First-principles data

When zincblende GaP (at 1 GPa) is calculated with PBEsol on HSE06 bands + SOC, the electron mobility at 300 K (mean over directions) is 286.4 cm²/(V s) and the hole mobility at 300 K (mean over directions) is 249.6 cm²/(V s). Experimentally, GaP (F-43m) at ambient pressure has an electron mobility of 160 cm²/(V s) (low-field) and a hole mobility of 135 cm²/(V s) (295 K, Hall mobility).
We ran r²SCAN+SOC on alpha-Pt2Si (at 5 GPa) and found that its density of states within about 0.2 eV of the Fermi level is 0.253 states/eV per atom and its mean Fermi velocity is 9.822 10⁵ m/s.